Calculated properties

## lithium copper iodide (LiCu₃I₄) [P4̄3m]
r²SCAN+rVV10 results
V/N: 26.7 Å³ per atom

## cesium rubidium protactinium sulfide (CsRbPa₂S₆) [Fm3̄m]
r²SCAN+rVV10 results
V/N: 29.0 Å³ per atom

## TlBiO2 [I-4]
r²SCAN+rVV10 results
V/N: 19.2 Å³ per atom

## intermetallic YSc₄Rh [Cmcm]
GGA-PBE results
V/N: 23.6 Å³ per atom

## magnesium aluminum tantalum nitride (Mg₂AlTaN₄) [P2/c]
r²SCAN results
V/N: 9.9 Å³ per atom

## potassium silver iron telluride (KAgFe₂Te₄) [P2]
r²SCAN+rVV10 results
V/N: 32.8 Å³ per atom

## K3N [P4/mmm]
r²SCAN+rVV10 results
V/N: 43.5 Å³ per atom
experiment: K3N (P63/mcm): volume 49.98 Å³/atom (diffraction)

## cesium hafnium selenide (Cs₂HfSe₃) [Cmcm]
GGA-PBE results
V/N: 38.5 Å³ per atom

## CeCs₂Cl₄F₂ [C2/m]
r²SCAN+rVV10 results
V/N: 28.9 Å³ per atom

## HoNiC2 [Amm2]
r²SCAN results
V/N: 11.8 Å³ per atom
experiment: volume 11.90 Å³/atom (diffraction)

## CaAgTeF [P4/nmm]
r²SCAN+rVV10 results
V/N: 20.4 Å³ per atom

## protactinium rhodium boride (Pa₂Rh₆B) [P3̄m1]
r²SCAN results
V/N: 15.4 Å³ per atom

## LiSrAs [P63/mmc]
GGA-PBE results
V/N: 24.0 Å³ per atom
experiment: LiSrAs (Pnma): volume 23.13 Å³/atom (295 K, diffraction)

## tin oxide (SnO) [P2₁/c]
optB86b-vdW results
V/N: 19.6 Å³ per atom
experiment: SnO (P4/nmm): volume 17.46 Å³/atom (diffraction)

## NSe₂Cl₃ [P2₁/c]
r²SCAN+D4 results
V/N: 25.4 Å³ per atom

## gamma-FeO₂H [Cmc2₁]
r²SCAN results
V/N: 9.2 Å³ per atom
experiment: volume 9.32 Å³/atom (diffraction)